According to DFT-r2SCAN, BaCuCrTe<sub>3</sub> (Cmcm) (remark: the magnetic order is undecided) has a maximum local magnetic moment of 3.41 μB, a saturation magnetization of 0.21 T, a spin polarization ratio at the Fermi energy (absolute value) of 59 % and an energy change from FM to the most stable non-FM ordering of 0.6 meV per magnetic atom.
At the r2SCAN+rVV10 level, CsAs<sub>4</sub>O<sub>6</sub>F (C2/m) shows a volume of 17.5 Å3/atom.
According to DFT-r2SCAN, FeMoO(PO4) (C2/c) has a net magnetic moment μ of 0.00 μB/atom.
According to r2SCAN+rVV10, Mg(BF<sub>4</sub>)<sub>2</sub> (P-3m1) has a volume of 10.1 Å3/atom.
At the DFT-r2SCAN level, Zr<sub>3</sub>C<sub>2</sub>N (P6<sub>3</sub>/mmc) shows a net magnetic moment μ of 0.00 μB/atom.
At the DFT-r2SCAN level, Li3NiGa2 (P-3m1) shows a net magnetic moment μ of 0.00 μB/atom.
At the DFT-r2SCAN level, SrMgMn<sub>2</sub>Ge<sub>2</sub> (P4/nmm) shows a volume of 21.9 Å3/atom.
According to DFT-HSE06, NaSmS2 (R-3m) (remark: 4f levels left out) has a theoretical minimum vertical gap between the valence and conduction bands of 3.76 eV.
At the DFT-PBE level, Li<sub>8</sub>MgGe (R3m) shows a volume of 17.8 Å3/atom.
According to DFT-r2SCAN, NiIr<sub>4</sub> (I4/mmm) has a net magnetic moment μ of 0.00 μB/atom.
At the DFT-r2SCAN level, YbCuSb (P6<sub>3</sub>/mmc) (no spin) shows an E<sub>form</sub> of -0.78 eV/atom.
At the LAK level, Ni<sub>2</sub>SnS<sub>4</sub> (Cmmm) shows a theoretical difference between the direct and fundamental band gaps (LAK) of 0.58 eV.
According to DFT-HSE06, Rb<sub>2</sub>AgCuF<sub>6</sub> (Fm-3m) has a maximum local magnetic moment of 1.24 μB, a saturation magnetization of 0.00 T and an energy change from FM to the most stable non-FM ordering of -16 meV per magnetic atom.
According to DFT-PBE, Li<sub>3</sub>Tm<sub>2</sub>Ir (P4/mmm) has a D<sub>calc</sub> of 7.04 g/cm³, a formation energy with respect to competing phases of 111 meV atom⁻¹ and a DOS at the Fermi level of 0.65 per eV per atom.
At the DFT-r2SCAN level, Mn2Au (I4/mmm) shows a maximum local magnetic moment of 3.99 μB, a saturation magnetization of 0.00 T, a spin polarization ratio at the Fermi energy (absolute value) of 0.0 % and an energy change from FM to the most stable non-FM ordering of -394 meV per magnetic atom. As measured, it has an ordered moment of 4.56 μB (single crystal, for Mn, 295 K, single-crystal neutron diffraction).
According to r2SCAN+U, Y<sub>3</sub>Co<sub>3</sub>Fe<sub>2</sub>O<sub>12</sub> (Ia-3d) has a theoretical band-gap energy of 1.25 eV.
According to DFT-PBE, Co<sub>2</sub>Sb<sub>3</sub>As<sub>3</sub> (R-3) has a volume of 20.6 Å3/atom.
At the DFT-r2SCAN level, TiBe<sub>3</sub> (R-3m) shows an E<sub>form</sub> of -0.24 eV/atom.
At the DFT-r2SCAN level, hydroxylborite (Mg<sub>3</sub>(BO<sub>3</sub>)(OH)<sub>3</sub>) shows a theoretical band-gap energy of 4.12 eV.
At the DFT-r2SCAN level, Cu<sub>2</sub>MnFeS<sub>4</sub> (Cm) shows an E<sub>form</sub> of -0.59 eV/atom.
According to DFT-r2SCAN, EuBi<sub>2</sub>O<sub>4</sub>I (P4/mmm) has a shear modulus of elasticity of 39 GPa and a Young's modulus of 98 GPa.
At the DFT-r2SCAN level, Ca(N<sub>3</sub>)<sub>2</sub> (P-1) shows a D<sub>calc</sub> of 1.64 g/cm³ and a formation energy with respect to competing phases of 141 meV atom⁻¹. In experiments on Ca(N3)2 (Fddd), the density is 2.2 g/cm³.
According to DFT-PBE, famatinite Cu<sub>3</sub>SbS<sub>4</sub> (I-42m) has a volume of 20.0 Å3/atom. When Cu3SbS4 (I-42m) is measured, the volume is 19.55 Å³/atom (diffraction).
According to DFT-HSE06, VO (P-62m) has a volume of 10.6 Å3/atom. In the lab, VO (Fm-3m) shows a volume of 8.57 Å³/atom (diffraction).